DFT results

LuPb2NbO6 (space group P4/mmm) / PBEsol / calculated band gap: 0.49 eV
WSiC2 (space group P6_3mc), biaxially strained by -3% in the (0001) plane / PBEsol / volume: 11.0 Å3/atom
germanium selenide (GeSe), nanosheet, strained +1.5% along both in-plane axes / RPBE (remark: doubtful: it relaxed to a cell whose proportions differ from the given one's by over 8%) / calculated band gap: 1.62 eV
zinc-blende beryllium sulfide (space group F-43m), uniaxial strain ε = -2% along [001] / r2SCAN / lowest q = 0 optical phonon frequency ν_opt (minus sign if imaginary): 569.7 1/cm / average electronic part of the relative permittivity: 4.956 / n∞ (orientational average): 2.226 / Δn (ne − no): -0.017
La3Ni2B2N3 (space group I4/mmm) / PBEsol / density of electronic states g(E) within roughly 0.2 eV on either side of the Fermi level: 0.374 states/eV per atom
ordered Cd0.5Zn0.5S0.75Se0.25 (space group P3m1), uniaxial strain ε = +1% along [0001] / PBEsol / strain energy: 0.589 meV atom⁻¹ / uniaxial stress (+ tensile, − compressive): 0.938 GPa
AgNiSn (space group I4/mmm) / PBEsol (remark: without LO-TO splitting) / highest-frequency Γ mode without LO–TO splitting: 215 1/cm
PbZnSe2 (space group R-3m), (0001) plane strained biaxially by -3.6%, remaining dimensions unchanged / r2SCAN / calculated band gap: 0.00 eV
In2PN (space group R3m) / HSE03 / calculated band gap: 0.00 eV
CuInW2O8 (space group C2/c), biaxially strained by -2.4% in the (100) plane / PBEsol / volume: 11.3 Å3/atom; vs experiment: unstrained CuInW2O8 (C2/c): volume 11.68 Å³/atom (diffraction)
iron (Fe) (space group Fm-3m) / SCAN (remark: doubtful) / volume: 9.8 Å3/atom; vs experiment: Fe (Im-3m): volume 11.76 Å³/atom (298 K, diffraction)
YInAl2O6 (space group R32), biaxially strained by -1% in the (0001) plane / PET-OMAD-S+D3(BJ) (machine-learned potential) / strain energy: 3.088 meV atom⁻¹ / avg. in-plane stress (+ = tension): -5.109 GPa